Sc2Bi2TeSe [P4mm], +2% biaxial strain in the (100) plane, other dimensions held / r2SCAN+rVV10 / density of electronic states g(E) within roughly 0.2 eV on either side of the Fermi level 0.121 states/eV per atom / strain energy per atom 8.000 meV/atom / average in-plane stress (σxx + σyy)/2 (tensile > 0) 2.381 GPa
HfZrGe2O8 [Cm] / SevenNet-0 (machine-learned potential) (remark: without LO-TO splitting) / top zone-centre optical mode 887 1/cm
Ti3TaCoAl5 [P4mm] / N12 / density of electronic states g(E) within roughly 0.2 eV on either side of the Fermi level 0.734 states/eV per atom
BaYLiSe3 [P21/m] / LAK (remark: doubtful) / direction-averaged hole mass mh (harmonic mean) 0.899 m_0
V5Al4 [I4/mmm] / DFT (PBEsol) / formation energy per atom -0.2 eV/atom
SrMoTeO6 [P312] / MS-PBEl / calculated minimum direct band gap 1.436 eV
Hf5Bi4 [I4/m] / DFT (PBEsol) / density of electronic states g(E) within roughly 0.2 eV on either side of the Fermi level 0.997 states/eV per atom
TiCu5 [F-43m], +1.5% uniaxial strain along [110] / BEEF-vdW / calculated E_gap 0.0 eV
Lu4ZrAg5 [P4/mmm], on the lattice of Sc4ZrAg5 / r2SCAN meta-GGA / calculated E_gap 0.0 eV
BaSrO4 [C2/m], at 8 GPa / evGW@r2SCAN / optical reflectance for 589 nm light 8.538 % / index of refraction n for 589 nm light 1.826 / extinction coefficient κ (λ = 589 nm) 0.000 / index of refraction n for 193 nm light 2.089 / extinction coefficient κ (λ = 193 nm) 0.028
Pt5Al [P4/mmm] / HSE06 hybrid DFT (remark: doubtful: it includes the strain energy of another functional's geometry) / formation energy per atom -0.5 eV/atom
Mg3HfSe2Br6 [P21/c] / PET-OMat-S (machine-learned potential) / formation energy per atom -1.4 eV/atom
disodium chromate [R-3], -1% biaxial strain in the (0001) plane / MS2 / calculated minimum direct band gap 3.162 eV
CH7P7Se4 [Pc] / rVV10 / lowest zone-centre optic mode frequency (negative when imaginary) 15.20 1/cm
1T-Li2NiO2, spins up-up-down / PBEsol+U / magnetic moment per atom 0.1 μB/atom
FeMoB2 [Amm2] / RPA@PBEsol (remark: doubtful: it includes the strain energy of another functional's geometry) / formation energy per atom -0.3 eV/atom
Ag2CuSiS2Se2 [C2] / HSE06 hybrid DFT / density of electronic states g(E) within roughly 0.2 eV on either side of the Fermi level 0.562 states/eV per atom
InGaAl4As4P2 [Cm] / r2SCAN+D3(BJ) / formation energy per atom -0.5 eV/atom
Pd5AuBi4 [Immm], +1.5% shear strain between [010] and [001] / DFT (PBEsol) / density of electronic states g(E) within roughly 0.2 eV on either side of the Fermi level 0.453 states/eV per atom / strain energy per atom 0.259 meV/atom / shear stress 0.260 GPa
β-tin(II) sulfide [Cmcm] / optB88-vdW / volume per atom 26 Å3/atom [measured: SnS (Pnma): volume 24.31 Å³/atom (diffraction)]
Y2Ni4In3 [P-3m1] / r2SCAN meta-GGA / density of electronic states g(E) within roughly 0.2 eV on either side of the Fermi level 0.597 states/eV per atom
ordered Al0.5Ga0.5Te [Cm], +1.5% biaxial strain in the (001) plane / rVV10 (remark: doubtful: the gap is so narrow that the bands may be inverted) / direction-averaged hole mass mh (harmonic mean) 0.103 m_0
Cr8N [P42/mnm], on the lattice of V8N / HISS / calculated E_gap 0.0 eV
As2S2Se [R3m], -0.5% biaxial strain in the (0001) plane / rev-vdW-DF2 / effective mass of electrons 0.19 m_0
CdZn3Se2Te2 [R3m] / MACE-MPA-0 (machine-learned potential) (remark: without LO-TO splitting) / top zone-centre optical mode 207 1/cm
TiMoN2 [P63/mmc], +2.25% shear strain between [1-100] and [0001] / PET-OMat-S (machine-learned potential) / strain energy per atom 3.155 meV/atom / shear stress 4.523 GPa
IrPt4Ni3Si4 [Pm] / TPSS (remark: doubtful: it includes the strain energy of another functional's geometry) / formation energy per atom -0.6 eV/atom
PbSi2 [P3m1] / PET-MAD-S 1.6 (machine-learned potential) / volume per atom 27 Å3/atom
MgAlB4 [P6/mmm] / r2SCAN meta-GGA / formation energy per atom -0.2 eV/atom
Ba5SrTi4O14 [Amm2] / HSE06 hybrid DFT / calculated E_gap 3.4 eV
IrMn [P4/mmm], +1% biaxial strain in the (001) plane / LDA (VWN) / magnetic moment per atom 0.0 μB/atom
α-tungsten hexachloride, at 4.5 GPa / DD-RSH-CAM / calculated E_gap 2.7 eV